Calculations on NiCoF6 (space group R-3, rhombohedral) with r2SCAN+U yield a volume of 10.9 Å3/atom.
Calculations on K4Ge2SiTe6 (space group P-1) with r2SCAN yield a volume of 35.4 Å3/atom.
Calculations on Au3PbSi (space group Amm2, orthorhombic) with PBEsol yield a volume of 20.7 Å3/atom.
With PBE, we obtain for Pd3Tl2Se2 (space group R-3m, rhombohedral) a formation energy from the elements of -0.34 eV atom⁻¹.
Calculations on ThRu2Si2 (space group I4/mmm, tetragonal) with r2SCAN yield a room-temperature resistivity of 17.8 μΩ cm.
Measurements on CdSiP2 (I-42d) find a thermal conductivity of 13.6 W/(m K) (295 K). With Boltzmann equation in PET-MAD (on a structure that the potential relaxed and DFT didn't), we obtain for cadmium silicon phosphide (CdSiP2) (space group P-4m2, tetragonal) (temperature: 300) an average lattice thermal conductivity at room temperature from the Boltzmann transport equation with a machine-learned potential of 16.90 W/m-K, a BTE-calculated κ_latt in the direction of easiest heat flow at room temperature (ML interatomic potential) of 19.30 W/m-K, a smallest eigenvalue of κ_lat (ML potential, phonon BTE, T = 300 K) of 12.2 W/m-K, a κL anisotropy (max/min) at room temperature from the phonon BTE with an ML potential of 1.58, an isotropic average of κl at room temperature in the absence of isotopic disorder (MLFF-based Boltzmann transport calculation) of 17.50 W/m-K and an average phonon linewidth-to-frequency ratio at room temperature from the Boltzmann transport equation with a machine-learned interatomic potential of 1.0 %.
Calculations on MgSnGeO5 (space group C2/c, monoclinic) with a calculation of effective masses (r2SCAN on HSE06's structure, without spin-orbit coupling) yield a direction-averaged hole mass of 3.91 mₑ, an electron effective mass for density of states calculations of 0.32 mₑ, a smallest principal value of the conduction-band effective mass tensor of 0.32 mₑ, a maximum directional electron effective mass of 0.34 mₑ, an energy of the next band above the CBM at the same k-point, relative to the CBM of 3.28 eV and a hole DOS mass of 8.33 mₑ.
With PBEsol, we obtain for La4Mg (space group I4/m, tetragonal) a logarithmically averaged phonon energy ħω_log of 6.7 meV, a clean-limit London penetration depth of 83 nm, a coherence length ξ of the defect-free superconductor of 25 nm, a relative spread of the superconducting gap Δk across the Fermi surface of 15 % and a λep⟨(ħω)²⟩ of 77 meV².
Calculations on LaAcAl2O6 (space group P4/mmm, tetragonal) (temperature: 300, grain: 20) with r2SCAN yield a LTC in the direction of easiest heat flow at room temperature from the phonon Boltzmann equation at the r2SCAN level of 12.36 W/m-K, a directionally averaged lattice thermal conductivity κl at room temperature for a monoisotopic composition (Peierls–Boltzmann equation, r2SCAN) of 11.87 W/m-K, a four-phonon scattering fraction for heat-carrying modes at room temperature from the Boltzmann transport equation with r2SCAN of 7 % and a mean free path above which phonons carry half of the heat at room temperature (Boltzmann transport, r²SCAN) of 5.9 nm.
With a learned potential, Reuss's bound at 300 K, on a structure that the potential relaxed and DFT didn't, we obtain for LuNiC2 (space group Amm2, orthorhombic) a Reuss bulk modulus at room temperature from a machine-learning interatomic potential of 159.9 GPa.
Calculations on Mg2PtSi (space group P63/mmc) with r2SCAN yield a formation energy from the elements of -0.47 eV atom⁻¹.
Calculations on InRhSe2Cl2 (space group P2_1/m, monoclinic) with HSE06 yield a calculated band gap of 1.70 eV.
With HSE06, we obtain for InBN2 (space group R-3m) a calculated band gap of 3.07 eV.
Calculations on WMnP2 (space group P6_3/mmc, hexagonal) with r2SCAN yield a volume of 14.0 Å3/atom.
Calculations on defect chalcopyrite cadmium gallium telluride (space group I-4, tetragonal) (start: r²SCAN) with G0W0@r2SCAN yield a lowest direct Eg^QP (G0W0 from r2SCAN) of 2.27 eV and an energy of the minimum direct gap above Eg in r²SCAN-based G₀W₀ of 0.00 eV.
With Boltzmann transport at a constant relaxation time (r2SCAN's bands fitted to HSE06's, with spin-orbit coupling), we obtain for PbTe (space group R-3m) (temperature: 600, bands: hse06) a S (undoped, T = 600 K) of -51 uV/K.
With r2SCAN+rVV10, we obtain for Ca2SnSe4 (space group Cmmm, orthorhombic) a net magnetic moment μ of 0.00 Bohr magnetons per atom.
With PBEsol, we obtain for CaLaPb (space group I4/mmm) a net magnetic moment μ of 0.00 Bohr magnetons per atom.
With the Bethe-Salpeter equation (on r2SCAN's bands), we obtain for potassium borohydride (KBH4) (space group P3m1, trigonal) a lowest singlet exciton binding energy from the Bethe–Salpeter equation of 1.505 eV, an energy offset ΔE of the lowest optically bright exciton from the lowest singlet state of 0.000 meV, a total oscillator strength of the first bright excitonic transition of 11.63 per nm³, a polarization-maximized oscillator strength of the lowest bright excitonic transition of 17.4 per nm³ and an exciton singlet–triplet splitting of 494.5 meV.
Calculations on Na2Au8InAl7 (space group I222) with r2SCAN yield a mass per unit volume of 8.42 g cm⁻³, an energy above the lowest-energy combination of other phases of 26 meV per atom, a crystal binding energy relative to isolated atoms of 3.61 eV atom⁻¹ and an electronic DOS g(EF) of 0.21 per eV per atom.
Calculations on silver(II) oxide (AgO) (space group I4_1/acd, tetragonal) with r2SCAN yield a root mean square Fermi velocity of 3.11 10⁵ m/s.
Calculations on ZrNiPb (space group F-43m) with r2SCAN yield a volume of 19.8 Å3/atom.
With a learned potential, on a structure that the potential relaxed and DFT didn't, we obtain for Sc5MgRuRh (space group Cm, monoclinic) a mean atomic volume of the structure optimised with a machine-learned potential and not with DFT of 20.28 Å3/atom, a ΔEf with both energy and relaxation from an ML potential instead of DFT of -0.399 eV atom⁻¹ and a ML-potential decomposition energy (negative if stable, structure relaxed by the potential and not by DFT) of 66 meV per atom.
Calculations on SrCu2GeSe4 (space group I222, orthorhombic) with r2SCAN+rVV10 yield a volume of 23.5 Å3/atom.